Simulation summary

DFT (PBEsol) predicts that rock-salt TaC (Fm-3m) has a mean atomic volume of 11 Å³ per atom. Experimentally, it has a volume of 11.04 Å³/atom (diffraction).
PET-OMAD-S (machine-learned potential) predicts that half-Heusler lithium zinc phosphide has a mean atomic volume of 15 Å³ per atom. Experimentally, it has a volume of 16.08 Å³/atom (diffraction).
RPBE gives spinel magnesium thioaluminate a mean atomic volume of 20 Å³ per atom. In experiments on MgAl2S4 (Pnma), the volume is 19.10 Å³/atom (diffraction).
DFT (LDA) predicts that Na₂Bi₂SeS₃ (No. 44) has a mean atomic volume of 23 Å³ per atom.
PET-OMAD-S (machine-learned potential) predicts that Zr2TiNb3 (P-6m2) has a mean atomic volume of 19 Å³ per atom.
SevenNet-0 (machine-learned potential) predicts that AlIn2Ga9N12 (Cm) has a mean atomic volume of 12 Å³ per atom.
PET-OMAD-S (machine-learned potential) predicts that CuIn₄ (No. 68) has a mean atomic volume of 23 Å³ per atom.
Stillinger-Weber (force field) gives Cd₂Zn₄S₃TeSe₂ (No. 8) a mean atomic volume of 24 Å³ per atom.
DFT (PBEsol) gives Pb3SSeTe (I4mm) a mean atomic volume of 29 Å³ per atom.
SevenNet-l3i5+D3(BJ) (machine-learned potential) predicts that antimony oxybromide (No. 129) has a mean atomic volume of 20 Å³ per atom.
SevenNet-l3i5 (machine-learned potential) predicts that calcite lutetium borate has a mean atomic volume of 11 Å³ per atom. When it is measured, the volume is 11.31 Å³/atom (diffraction).
SevenNet-0 (machine-learned potential) predicts that WMoSi4 (C2/m) has a mean atomic volume of 14 Å³ per atom.
DFT (PBEsol) predicts that GeZnSnO₄ (No. 74) has a mean atomic volume of 13 Å³ per atom.
MACE-MPA-0 (machine-learned potential) gives ZrHf₂TiN₄ (No. 8) a mean atomic volume of 11 Å³ per atom.
DFT (PBEsol) predicts that InGa₂AlO₆ (No. 146) has a mean atomic volume of 10 Å³ per atom.
rigid-ion Morse (force field) predicts that alpha-quartz GeO2 (P3221) has a mean atomic volume of 17 Å³ per atom. In the lab, it shows a volume of 13.53 Å³/atom (diffraction).
PBE+D3(BJ) predicts that HfZrSe₂Te₂ (No. 12) has a mean atomic volume of 27 Å³ per atom.
DFT (PBEsol) gives YAlIn2N4 (R-3m) a mean atomic volume of 12 Å³ per atom.
PET-OMAD-S (machine-learned potential) gives Nb6AlGa (Pm-3) a mean atomic volume of 17 Å³ per atom.
AM05 predicts that TaNbCo3Ga (P-6m2) has a mean atomic volume of 13 Å³ per atom.
PET-MAD-S 1.6 (machine-learned potential) gives MgPb (No. 166) (remark: doubtful: it relaxed to a cell whose proportions differ from the given one's by over 8%) a mean atomic volume of 26 Å³ per atom.
DFT (PBEsol) predicts that fcc palladium has a mean atomic volume of 15 Å³ per atom. Experimentally, it has a volume of 14.71 Å³/atom (diffraction).
DFT (PBEsol) predicts that SrCaPd2In (Cc) has a mean atomic volume of 24 Å³ per atom.
DFT (PBE) gives CuPt-ordered InAlP₂ (No. 160) a mean atomic volume of 24 Å³ per atom.